Calculated properties

| crystal | space group | case | theory | average volume per atom [Å^3/atom] | measured |
|---|---|---|---|---|---|
| Li3BIn | Pm-3m | - | DFT-PBE | 16.2 | - |
| stannite copper cadmium tin selenide | - | - | DFT-PBEsol | 24.0 | volume 24.26 Å³/atom (diffraction) |
| ZrPtSe₄ | P2/c | ε_biax = -0.5% in the (100) plane | PBE+D3(BJ) | 22.4 | - |
| IrCoAl2 | P4/mmm | +2% uniaxial strain along [110] | DFT-PBEsol | 12.5 | - |
| Cs₄BaBr₆ | R3̄c | uniaxially strained by +1.2% along [112̄0] | PET-MAD-S 1.6 (machine-learned potential) | 46.0 | - |
| B₄N₃P | P6̄m2 | - | PBE+D3(BJ) | 10.7 | - |
| antifluorite Na2Se | Fm-3m | - | PET-OMAD-S (machine-learned potential) | 26.0 | volume 26.31 Å³/atom (diffraction) |
| MoCrO6 | Amm2 | -0.75% biaxial strain in the (001) plane | DFT-r2SCAN | 14.1 | - |
| Ti₂NbCAs₂ | P3m1 | - | SevenNet-l3i5 (machine-learned potential) | 15.1 | - |
| AlBiFe₂O₆ | R3 | uniaxially strained by +1.5% along [0001] | DFT-PBEsol | 10.9 | - |
| ZrTiSi4 | Amm2 | +1.2% biaxial strain in the (001) plane | SevenNet-0 (machine-learned potential) | 15.9 | - |
| nickel disilicide | Fm3̄m | under 4 GPa | DFT-PBE | 13.1 | NiSi2 (Fm-3m) at ambient pressure: volume 13.17 Å³/atom (diffraction) |
| Hf₃TiN₄ | R3̄m | ε_biax = +1.6% in the (101̄0) plane | DFT-PBE | 11.4 | - |
| ZrTiMo₂Si₈ | Pm | - | DFT-PBEsol | 14.6 | - |
| Ge₃P₄ | P6₃/m | - | DFT-PBE | 24.2 | - |
| zinc tin nitride | R3m | - | PET-OMat-S (machine-learned potential) | 14.0 | - |
| TaSi₅Ge₆ | C2 | - | GFN1-xTB (tight binding) | 23.0 | - |
| TmAu | Pm3̄m | - | DFT-PBE | 23.5 | volume 21.73 Å³/atom (diffraction) |
| InBAsSb | Pm | - | DFT-r2SCAN | 22.9 | - |
| NaLaHf₂O₆ | P4/mmm | - | DFT-r2SCAN | 13.5 | - |
| MgCd5S6 | P31m | +3% uniaxial strain along [0001] | DFT-r2SCAN | 25.2 | - |
| MoCrGe₂S₂ | P2/m | ε_biax = +3% in the (001) plane | DFT-PBEsol | 17.5 | - |
| PbZrO₂I₂ | P4mm | - | SevenNet-0+D3(BJ) (machine-learned potential) | 22.9 | - |
| hexagonal FeSe | P63/mmc | -1.5% biaxial strain in the (0001) plane | DFT-PBE | 15.6 | unstrained FeSe (P63/mmc): volume 17.02 Å³/atom (diffraction) |
| TaMoN₂ | P6̄m2 | - | vdW-DF-cx | 10.4 | - |
| Heusler MnNi2Ge | Fm-3m | - | DFT-PBEsol | 11.7 | - |
| Ba2PbSb2 | Cmc21 | - | PET-OMat-S (machine-learned potential) | 40.7 | - |
| B2 RhAl | Pm-3m | - | DFT-PBEsol | 13.1 | - |
| tungsten tetraboride | Immm | - | DFT-PBEsol | 8.5 | WB4 (P63/mmc): volume 7.42 Å³/atom (diffraction) |
| CdHgBr₂I₂ | P4̄m2 | - | PBE+D3(BJ) | 36.6 | - |
| ZrNbSiN | R3m | - | MACE-MPA-0 (machine-learned potential) | 14.8 | - |
| copper(II) sulphide | Fm3̄m | - | PET-OMat-S (machine-learned potential) | 14.4 | CuS (P63/mmc): volume 16.96 Å³/atom (295 K, diffraction) |